Calculated properties

PBEsol run on radium strontium cadmium arsenide (RaSr2Cd6As6) [P-31m] finished: average volume per atom = 26.1 Å³ per atom
PBEsol run on strontium magnesium telluride (Sr4MgTe5) [I4/mmm] finished: average volume per atom = 34.4 Å³ per atom
PBEsol run on half-Heusler NbIrGe [F-43m] finished: average volume per atom = 17.6 Å³ per atom [experiment: NbIrGe (Pnma): volume 15.52 Å³/atom (diffraction)]
r2SCAN run on strontium calcium gold nitride (SrCaAuN) [Cmcm] finished: average volume per atom = 21.7 Å³ per atom
HSE06+D3 run on C3H12BN [R3m], at 3 GPa finished: average volume per atom = 6.5 Å³ per atom
r2SCAN run on Ga2Sb4N3P3 [P3m1] finished: average volume per atom = 20.7 Å³ per atom
vdW-DF3-opt1 run on yttrium germanide (YGe) [F-43m] finished: average volume per atom = 33.2 Å³ per atom
r2SCAN run on potassium sodium bismuth phosphide (K6Na6BiP3) [Cm] finished: average volume per atom = 30.6 Å³ per atom